Calculated properties

With PET-MAD-S 1.6 (machine-learned potential), we obtain for Al1 B4 P5 (R3m) a bulk modulus of 141 GPa.
Experimentally, NbS2 (3-layer polytype, R3m) has a bulk modulus of 57 GPa (powder X-ray diffraction in a diamond anvil cell to 14 GPa). With vdW-DF-cx, we obtain for niobium disulfide (NbS₂) (P3̄m1) a bulk modulus of 52 GPa.
Calculations on LiHgP (F-43m) with PBE yield a bulk modulus of 52 GPa.
Calculations on Al2 As1 In4 P5 (Pm) with PET-OMAD-S (machine-learned potential) yield a bulk modulus of 68 GPa.
In experiments on BaSnO3 (Pm-3m), the bulk modulus is 146 GPa (cubic, ceramic). Calculations on cubic BaSnO3 (Pm-3m) with PBE yield a bulk modulus of 133 GPa.
With MACE-MPA-0+D3(BJ) (machine-learned potential), we obtain for As3 In4 P1 (P4̄3m) a bulk modulus of 62 GPa.
With PBEsol, we obtain for Al1 As1 In2 N2 (Imm2) a bulk modulus of 109 GPa.
In experiments on ZnO (zincite, P63mc), the bulk modulus is 143.5 GPa (single crystal, 298 K, adiabatic). Calculations on zinc oxide (ZnO) (F4̄3m) with rigid-ion Morse (force field) yield a bulk modulus of 152 GPa.
With PBEsol, we obtain for GaIn2AlO6 (R3) a bulk modulus of 194 GPa.
With PET-OMat-S (machine-learned potential), we obtain for N2 V1 Zr1 (Imm2) a bulk modulus of 242 GPa.
With PBE, we obtain for In1 N5 Sc4 (C2/m) a bulk modulus of 190 GPa.
With r2SCAN, we obtain for La2 N1 P1 (P4/mmm) a bulk modulus of 92 GPa.